* MoB2 (P63/mmc, No. 194): DFT (r2SCAN) crystal density 7.13 g/cc, signed distance to the hull of all other phases (positive above) -48 meV atom⁻¹, cohesive energy 6.45 eV per atom, electronic DOS g(EF) 0.24 per eV per atom [expt.: MoB2 (phase not stated): density 7.78 g/cm³ (X-ray density from lattice constants), cohesive energy 446.1 kcal/mol, or 6.448 eV per atom (derived from formation enthalpy at 298 K)]
* YbCO (C2/m, No. 12): the Hubbard-I limit (on PBEsol, with multiplets scaled to measurement) energy to transfer an electron from the filled bands into the 4f shell 3.9 eV, valency of the lanthanide ion within Hubbard-I 3
* Sc3Zr2P4 (C2/m, No. 12): r2SCAN+rVV10 crystal density 4.08 g/cc, signed distance to the hull of all other phases (positive above) 90 meV atom⁻¹, cohesive energy 5.77 eV per atom, electronic DOS g(EF) 0.36 per eV per atom
* KPt3B2 (P6/mmm): DFT (r2SCAN) shear modulus 52 GPa, tensile modulus 142 GPa
* Ag3BO3 (R-3c): r2SCAN+rVV10 formation enthalpy -1.04 eV per atom
* Fr2KMnO4 (P21/m, No. 11): r2SCAN+U net magnetic moment μ 0.00 Bohr magnetons per atom
* ErCl3 (Cmcm): vdW-DF3-opt2 formation enthalpy -2.50 eV per atom [expt.: ErCl3 (γ): formation enthalpy -231.8 kcal/mol (298 K)]
* TaMo2B3 (Cmcm, No. 63): DFT (PBE) formation enthalpy -0.62 eV per atom